Compound & Symmetry & System & Functional & Remark & Result & experimental value \\
\hline
tin selenide SnSe$_2$ & - & two-dimensional (2D) nanosheet, +2.4% in-plane biaxial strain & SevenNet-0+D3(BJ) (machine-learned potential) & - & frequency of the lowest Γ-point optical mode (negative values denote imaginary frequencies) 109.5 cm^-1 & - \\
Ni2B & I4/mcm & +2% biaxial strain in the (110) plane & DFT (PBE) & - & D(E) averaged from about 0.2 eV below to about 0.2 eV above E$_F$ 0.627 states/eV per atom; strain-induced change in total energy 8.956 meV per atom; half-trace of the in-plane stress tensor (compression negative) 7.951 GPa & - \\
Al3V3N8 & P-6 & - & MACE-MPA-0 (machine-learned potential) & - & volume 12.8 Å3/atom & - \\
Zn$_2$SSe & P-4m2 & - & PBE+D3 & doubtful & structural energy difference relative to the P3m1 form -28.53 meV per atom & - \\
InFeO3 & Pm-3m & - & PET-OMat-S (machine-learned potential) & - & volume 11.6 Å3/atom & InFeO3 (P63/mmc): volume 11.67 Å³/atom (296 K, diffraction) \\
HgSnS3 & R-3 & - & PBE+D3(BJ) & - & density 6.095 g/cm³; nearest-neighbor distance averaged over all atoms 2.504 angstrom; a-axis lattice constant 6.575 angstrom; lattice constant c 18.14 angstrom; Hg-site bond length averaged over the 3 nearest neighbours 2.487 angstrom & - \\
gallium aluminum selenide GaAlSe$_3$ & R-3c & - & PET-MAD-S 1.6 (machine-learned potential) & - & volume 22.2 Å3/atom & - \\
hafnium platinum sulfide HfPtS$_4$ & P2/m & - & HSE06 hybrid DFT & - & calculated electronic band gap 1.37 eV & - \\
indium sulfide InS & Pm-3m & - & rSCAN & - & D(E) averaged from about 0.2 eV below to about 0.2 eV above E$_F$ 0.236 states/eV per atom; average Fermi velocity 11.21 10⁵ m/s & - \\
rhombohedral graphite (C) & - & initial space group R-3m, form 1 & DFT-LDA & doubtful: the gap is so narrow that the bands may be crossed or inverted & calculated lowest direct band-gap energy E$_{dir}$ 0.039 eV & C (diamond, Fd-3m): smallest direct gap 7.3 eV (Γ25'v to Γ15c) \\
cobalt nickel silicide CoNiSi$_2$ & Pmm2 & -1% strain applied along the [001] axis & DFT (PBEsol) & - & a-axis lattice constant 2.875 angstrom; b-axis length 3.300 angstrom; lattice constant c 4.658 angstrom; density 6.530 g/cm³; nearest-neighbor distance averaged over all atoms 2.322 angstrom; shortest Co–neighbor distance in the first coordination shell 2.316 angstrom & - \\
calcium cerium copper oxide CaCeCuO$_4$ & Aem2 & +1% biaxial strain in (001), no Poisson relaxation & MACE-MPA-0 (machine-learned potential) & - & strain-induced change in total energy 1.837 meV per atom; half-trace of the in-plane stress tensor (compression negative) 2.212 GPa & - \\
In3Al2As5 & R3m & +2% biaxial strain in the (0001) plane & PET-OMAD-S+D3(BJ) (machine-learned potential) & - & volume 26.0 Å3/atom & - \\
barium yttrium indium selenide Ba$_2$YInSe$_5$ & Cmc2$_1$ & +4.5% biaxial strain in (001), no Poisson relaxation & DFT (PBEsol) & doubtful: two programs disagree under PBEsol & strain-induced change in total energy 28.98 meV per atom & - \\
ilmenite ZnSnO$_3$ & - & - & DFT (PBEsol) & - & frequency of the lowest Γ-point optical mode (negative values denote imaginary frequencies) 115.4 cm^-1 & - \\
RuBi2 & Pnnm & on the lattice of RuSb2 & PET-MAD-S 1.6 (machine-learned potential) & - & G$_{Hill}$ 77.28 GPa; Hill Young's modulus E$_H$ 202.6 GPa; ν$_{VRH}$ 0.310; polycrystalline longitudinal elastic wave velocity v$_l$ 4.593 km s⁻¹; v$_t$ (polycrystal) 2.408 km s⁻¹; elastic-constant Debye temperature T$_D$ 288.1 K & - \\
HfPtS$_2$Te$_2$ & - & two-dimensional (2D) nanosheet, uniaxially strained in-plane by +2%, normal to a shortest lattice vector & optB86b-vdW & doubtful & workfunction 4.64 eV & - \\
indium iodide InI & - & two-dimensional (2D) nanosheet & DFT (PBE) & - & frequency of the lowest Γ-point optical mode (negative values denote imaginary frequencies) 25.92 cm^-1 & - \\
layered perovskite Sr$_2$MoO$_4$ & I4/mmm & pressure: 2 GPa & DFT (PBEsol) & - & D(E) averaged from about 0.2 eV below to about 0.2 eV above E$_F$ 0.345 states/eV per atom & - \\
rock-salt InN & - & - & WC & - & ν$_{VRH}$ 0.244; polycrystalline longitudinal elastic wave velocity v$_l$ 6.136 km s⁻¹; v$_t$ (polycrystal) 3.572 km s⁻¹; elastic-constant Debye temperature T$_D$ 503.9 K & InN (P63mc): Debye temperature 660 K (298 K) \\
barium zirconium titanium oxide Ba$_2$ZrTiO$_6$ & P4mm & initial space group Cm & HSE06 hybrid DFT & - & calculated electronic band gap 3.85 eV & Ba2ZrTiO6 (alloy, Pm-3m): band gap 3.3 eV (diffuse reflectance) \\
Ge & - & two-dimensional (2D) nanosheet & GFN1-xTB (tight binding) & - & D(E) averaged from about 0.2 eV below to about 0.2 eV above E$_F$ 0.112 states/eV per atom; average in-plane Young's modulus of the sheet 48.60 N/m & - \\
rubidium manganese sulfide Rb$_2$MnS$_2$ & Ibam & - & PBE0 & not the ground state & calculated electronic band gap 3.52 eV & - \\
Nb$_2$CN & Pm & ε$_{biax}$ = -3% in the (100) plane & DFT (PBEsol) & - & calculated electronic band gap 0.00 eV & - \\